First-principles data

PBEsol run on CaTi2O4 (space group Cmcm) finished: V/N = 10.5 Å³ per atom; vs observed: volume 10.87 Å³/atom (diffraction)
r2SCAN run on Mn3Nb(PO4)6 (space group R3) finished: V/N = 12.4 Å³ per atom
r2SCAN+rVV10 run on PdTe5 (space group P2/m) finished: V/N = 28.6 Å³ per atom
rev-vdW-DF2 run on NaZr3Te6 (space group P-31m) finished: V/N = 31.4 Å³ per atom
r2SCAN run on Ca3Cu2Al7 (space group R-3m) finished: V/N = 19.1 Å³ per atom
HSE06 run on Sn3SiO5 (space group P2_1) finished: V/N = 16.3 Å³ per atom
r2SCAN run on K4MgCl6 (space group R-3c) finished: V/N = 27.9 Å³ per atom
r2SCAN run on Ta4AlGe (space group I422) finished: V/N = 16.8 Å³ per atom